Calculated properties

At the r2SCAN+rVV10 level, Ga2Te3 (gallium(III) telluride) [Imm2] shows a calculated Kane energy EP of the lowest direct interband transition of 0.06 eV.
At the r2SCAN meta-GGA level, the (110) surface of GaIrTeO6 [P42nm] shows a γ_surf of 0.99 J/m².
Experimentally, RbBiS2 (R-3m) has a band gap of 1.36 eV (300 K, thermal gap). At the HSE06 hybrid DFT level, RbBiS2 [R-3m] shows a calculated min. direct gap of 2.44 eV and a calculated band gap including spin-orbit coupling of 1.47 eV.
According to DFT (PBEsol), the (110) Ti2ReSi surface [Ama2] has an electron work function of 3.94 eV.
According to r2SCAN meta-GGA, Sr4Ta3VO12 [R-3] has an optical transmission window width above the lowest-energy plasmon of 0.00 eV, a width of the spectral range with hyperbolic behavior of 0.32 eV, a chroma of 26, a CIELAB L* of 37, a CIELAB a* of 17 and a b* component in CIE L*a*b* color space of 19.
At the r2SCAN+rVV10 level, the (12-32) NbNOF6 surface [R3] (remark: perhaps lowered by a distortion) shows a γ_surf of 0.14 J/m².
At the r2SCAN meta-GGA level, BaHg2As2 [I41/amd] shows a calculated bandgap of 0.79 eV.
At the r2SCAN meta-GGA level, V2Zn [Fmmm] shows a magnetic moment per atom of 0.00 μB per atom.
At the anisotropic Eliashberg theory in r2SCAN level, TaNb6Al [I4/mmm] shows a superconducting transition temperature from anisotropic Eliashberg theory with the r2SCAN functional of 10.3 K.
At the r2SCAN+U level, CrNbO4 [I41md] shows a max. atomic moment of 2.41 μB, a saturation magnetisation μ_0M_s of 0.00 T and an energetic preference for ferromagnetism over the lowest-lying alternative ordering of -1 meV per magnetic atom.
Experimentally, AgInTe2 (I-42d) has a band gap of 0.96 eV. According to HSEsol, AgInTe2 [I-42d] has a calculated bandgap of 0.96 eV.
At the r2SCAN meta-GGA level, Li16BeCl18 [C222] shows a magnetic moment per atom of 0.00 μB per atom.
According to HSE06 hybrid DFT, NiAs-type vanadium monotelluride has a calculated bandgap of 1.16 eV.
According to DFT (PBEsol), Hf4Ru7As6 [Im-3m] has an incompressibility of 217 GPa.
At the r2SCAN+U level, CaMo2O4 [Fd-3m] shows a formation energy per atom of -2.35 eV/atom.
According to DFT (PBEsol), the (331) W2MoTc surface [Fm-3m] has a γ_surf of 3.43 J/m².
According to r2SCAN meta-GGA, ZnB2Se4 [I-4] has a formation energy per atom of -0.34 eV/atom.
According to Boltzmann equation in r2SCAN, Tl6UO12 [R-3] (temperature: 300) has an isotropic average of the lattice thermal conductivity tensor at 300 K (Boltzmann transport, r2SCAN meta-GGA) of 2.40 W m⁻¹ K⁻¹, a worst-direction phonon thermal conductivity kph at 300 K (Boltzmann transport, r2SCAN) of 2.21 W m⁻¹ K⁻¹, a ratio of maximum to minimum directional lattice thermal conductivity at 300 K from the Boltzmann transport equation with the r2SCAN functional of 1.25, a mode-averaged phonon linewidth normalized by frequency at 300 K with the r2SCAN meta-GGA of 5.3 % and a r2SCAN coherence fraction κC/(κP + κC) at 300 K of 29 %.
At the r2SCAN+rVV10 level, CsInO2 [I-42d] shows an incompressibility of 52 GPa.
At the r2SCAN meta-GGA level, HfFeSb [F-43m] shows an incompressibility of 127 GPa.
Measurements on SrSb2O6 (P-31m) find a volume of 14.35 Å³/atom (294 K, diffraction). According to r2SCAN meta-GGA, PbSb2O6-type SrSb2O6 [P-31m] has a volume of 14.5 A^3/atom.
According to r2SCAN, at 300 K with vibrations, SmTm9Bi2Pt2Sn7Ge2SiO42 [C2/m] has a r2SCAN volume at 300 K including vibrational effects of 12.19 A^3/atom.
At the r2SCAN meta-GGA level, ZrNbBeB3 [P3m1] shows a volume of 10.2 A^3/atom.
According to r2SCAN meta-GGA, the (210) LaRuSn3 surface [Pm-3n] has a γ_surf of 1.03 J/m².